Calculated properties

When Sn4Cu3Au in No. 10 (at 1.5 GPa) is calculated with PBE, the first-shell Sn bond distance (max.) is 2.847 Å and the volumetric change is -1.896 %.

We ran PBEsol on Li2AuCl3 in P-3m1 and found that its reciprocal of the direction-averaged inverse hole effective mass is 1.168 m_e.

When InCuAuAg in No. 156 is calculated with PBEsol, the mean atomic volume is 16.9 Å3/atom.

We ran PBE+D3(BJ) on PbGeO4 in No. 109 and found that its enthalpy of formation is -1.10 eV per atom.

We ran PET-OMat-S (machine-learned potential) on Ti3Ta5C4 in P3m1 and found that its enthalpy of formation is -0.55 eV per atom.

When SnBi2CaO6 in No. 148 (-1.5% biaxial strain in the (0001) plane) is calculated with SCAN (remark: doubtful), the reciprocal of the direction-averaged inverse hole effective mass is 4.000 m_e.

We ran PBEsol on BiFe2ScO6 in No. 146 and found that its enthalpy of formation is -1.81 eV per atom.

When SnSi3CGe3 in No. 8 (+2% uniaxial strain along [100], other dimensions held) is calculated with PBEsol, the average distance from each atom to its closest neighbor is 2.151 Å, the distance from tin to the closest atom in its first coordination shell is 2.270 Å and the first-shell Sn bond distance (max.) is 2.270 Å.

When ordered Si0.5Ge0.5 in No. 166 is calculated with HSE06@PBE, the calculated direct band gap is 1.520 eV.

When ordered BaPd2P0.5As1.5 in No. 99 (+2% biaxial strain in the (110) plane) is calculated with PET-OMat-S (machine-learned potential), the mean atomic volume is 22.9 Å3/atom.

When Co3IrSi4 in No. 146 is calculated with GFN1-xTB (tight binding), the mean atomic volume is 12.4 Å3/atom.

When zinc-blende boron monophosphide (+3% biaxial strain in the (001) plane) is calculated with PBEsol (remark: without LO-TO splitting), the highest optical phonon frequency at Γ is 776 cm⁻¹. Measurements on unstrained BP (zinc blende, F-43m) find a highest zone-centre phonon of 794 cm⁻¹ (300 K, Raman scattering).

When theta-tantalum mononitride in No. 187 is calculated with SCAN, the density of states at the Fermi level is 0.029 states/eV per atom.

When ScGe2SbSe5 in No. 156 is calculated with PBE0, the calculated direct band gap is 1.606 eV.

We ran PBE on NiTi2B2 in No. 63 and found that its lattice parameter a is 3.260 Å, its b is 9.777 Å and its cell parameter along the c axis is 13.24 Å.

We ran r2SCAN on TiGeO4 in F-43m (at 6 GPa) and found that its minimum optical phonon frequency ω_min at the Γ point (imaginary modes negative) is -145.7 cm⁻¹.